[r²SCAN] HfZr2Fe9 (#156): shear modulus = 85 GPa, modulus of elasticity in tension = 215 GPa
[HSE06+D3] ordered Mg0.5Zn0.5Te0.5Se0.5 (#160): calculated smallest direct band-gap energy E_g,dir = 2.66 eV, mass density = 4.63 g/cm^3, energy above the convex hull of competing phases = 73 meV per atom
[r²SCAN] Bi4SeS5 (C2/m): r2SCAN high-frequency relative permittivity = 15.19
[r²SCAN] GdOs2Al2B (#123): max. atomic moment = 7.04 μ_B, magnetisation μ_0M = 0.87 T, unsigned degree of spin polarisation at E_F = 14 %, energy of the lowest non-ferromagnetic order relative to the ferromagnetic state = 4 meV per magnetic atom
[r²SCAN] HfTaN2 (#194), NM calculation: mass density = 14.56 g/cm^3, cohesive energy (E_coh) = 7.44 eV/atom, DOS at E_F = 0.446 per eV per atom
[r²SCAN] GdTiSbO6 (#149): mass density = 6.10 g/cm^3, energy above the convex hull of competing phases = 15 meV per atom, cohesive energy (E_coh) = 5.95 eV/atom
[r²SCAN] HfPtZn (#63), (011) facet: surface energy σ = 1.79 J/m^2
[DD-r²SCANH with spin-orbit coupling] chalcopyrite Ga0.5Al0.5As: DD-r2SCANH minimum direct gap minus fundamental gap = 0.00 eV
[an estimate of Ce³⁺'s light (r²SCAN+U ΔSCF and a learned potential's force constants)] Sr3(BO3)P (#194): Ce(III) luminescence Stokes shift (est.) = 0.11 eV, est. emission FWHM per band (Ce³⁺ doublet, 300 K) = 132 meV
[r²SCAN, of the electrons alone, at long wavelengths] zircon-type YAsO4: birefringence = 0.116, index of refraction (n) = 1.828
[a hydrogen-like model (on r²SCAN's band mass)] Pb3ZrTi2O9 (#25), Sc replacing Ti (remark: a hydrogen-like estimate): acceptor ionisation energy (E_A − E_V) = 0.00 eV, deepest defect transition level, from the nearer of the VBM and CBM = 0.00 eV
[HSE] Ti3Sn7O20 (#65): calculated bandgap energy = 3.32 eV
[HSE] β-Li2TiO3 (C2/c): calculated bandgap energy = 4.86 eV
[r²SCAN+rVV10] NiVTe2 (#53): mass density = 6.92 g/cm^3, energy above the convex hull of competing phases = 13 meV per atom, cohesive energy (E_coh) = 4.12 eV/atom, DOS at E_F = 0.20 per eV per atom
[r²SCAN+rVV10] SrSn3O2F10 (C2/m): volume per atom = 14.1 Å^3/atom
[r²SCAN+rVV10] Na2SiO3 (Cmc21): formation energy from the elements = -2.58 eV/atom [experiment: formation enthalpy -371.2 kcal/mol, or -2.683 eV/atom]
[r²SCAN] TiTaN (#31): compression modulus = 249 GPa
[r²SCAN] FeAl (#123): shear modulus = 58 GPa, modulus of elasticity in tension = 148 GPa [experiment: FeAl (Pm-3m): Young's modulus 260 GPa]
[HSE06 with spin-orbit coupling where it matters, averaged at 300 K, over all directions] stannite-type Cu2CdSiTe4: HSE06 mean hole effective mass m_h* = 0.40 mₑ
[r²SCAN] In12RuV3O28 (Cm): max. atomic moment = 1.31 μ_B, magnetisation μ_0M = 0.00 T, energy of the lowest non-ferromagnetic order relative to the ferromagnetic state = -4 meV per magnetic atom
[r²SCAN] ZnBeS2 (#160): formation energy from the elements = -1.05 eV/atom
[r²SCAN] Dy2InTe (#194): volume per atom = 29.7 Å^3/atom
[r²SCAN] CaC2O4 (Pmna): shear modulus = 12 GPa, modulus of elasticity in tension = 34 GPa
[r²SCAN] ScHf2Sn (#63), interstitial O atom: binding energy of an extra oxygen atom to the host lattice = 5.42 eV, V(host + one O atom) − V(host) = 2.3 Å^3, change in total magnetic moment of the cell on adding one O atom = 0.00 μ_B
[r²SCANh] Rb2SiSb2 (#72): net magnetic moment μ = 0.00 Bohr magnetons per atom
[r²SCAN] DyPt3Si2 (#12): mass density = 13.35 g/cm^3, energy above the convex hull of competing phases = -9 meV per atom, DOS at E_F = 0.45 per eV per atom
[TDDFT on the F centre (PBE0, in an embedded cluster)] NaLiS (#129): average TD-DFT excitation energy of the F-center absorption band = 2.97 eV, TDDFT transition energy of the lowest F-center sub-band = 2.737 eV, F-band splitting from TDDFT = 0.35 eV
[PET-MAD, on structures that it relaxed and DFT didn't] HfZr3BN3 (#221), (100) facet (remark: on the HfZrN2 side of (100), O next to Hf, H to Hf and N): ΔE‡(H2O* dissociation, MLIP//MLIP) = 0.18 eV, energy of the H2O dissociation transition state, optimised and evaluated with a machine-learned interatomic potential = -0.56 eV
[r²SCAN+rVV10] Pb2SeBr2 (#164): formation energy from the elements = -0.87 eV/atom
[DD-RSH-CAM, as a correction to r²SCAN+rVV10] Bi2In4S9 (#11), (101) facet: ionization energy (IE) calculated with the DD-RSH-CAM hybrid functional = 5.70 eV, EA (DD-RSH-CAM) = 3.04 eV
[r²SCAN+rVV10] Na2Ga4O7 (#162), (10-10) facet: IP = 6.07 eV
[r²SCAN] Li3CuO3 (#136): formation energy from the elements = -1.63 eV/atom